Zn6PdSc2 [C2/m] by OFR2 => density of states within about 0.2 eV of the Fermi level 0.489 states/eV per atom
RuLaBa2O6 [P-1] by WC (remark: not the ground state) => largest spin moment on one atom 1.887 μB; vs experiment: ordered moment 1.96 μB (powder, for Ru, neutron diffraction)
Cr3Cu2SbS8 [R-3m], neutral sulfur self-interstitial, 28 atoms per supercell, pure elements as reference by PBEsol => formation energy 1.94 eV
Hg5SSeTe3 [Cm], As substituting for Te (site 3 of 3), 1 in 9 by PET-OMat-S (machine-learned potential) => substitution energy 0.82 eV
Ag7Au2 [P-31m] by EAM (force field) => shear modulus (Hill average) 32.17 GPa, Young's modulus (Hill average) 87.95 GPa, elastic constant C11 167.8 GPa, elastic constant C12 90.49 GPa, elastic constant C13 75.64 GPa, elastic constant C33 172.2 GPa
NiRu3Zr2Si2Ge [Amm2] by PBEsol+DMFT => largest lasting moment of a d shell in the paramagnet 0.131 μB, largest instantaneous moment of a d shell 1.471 μB, mass enhancement of the quasiparticles 1.154
Cu2PtRh [R3m] by HSE12 => theoretical band gap 0.00 eV
GaPt2Mg4Si(11-20) surface [P-6m2], 8.6 Å thick by HSE06 => theoretical band gap 0.00 eV
SrMgAu2Ga2 [P-3m1], Sn substituting for Mg, 1 in 9 by PET-OMAD-S (machine-learned potential) => substitution energy 1.11 eV
Y2IrNi [Amm2], (010) surface, 5.8 Å film by r²SCAN+rVV10 => work function 3.78 eV
AuY7O12 [C2/c], widely separated impurity pair by HSE06 => shortest distance between the two Au atoms 5.274 Å
Zn2Pd3Nb(110) surface [P4/mmm], 6.0 Å thick by HSEsol => density of states within about 0.2 eV of the Fermi level 0.405 states/eV per atom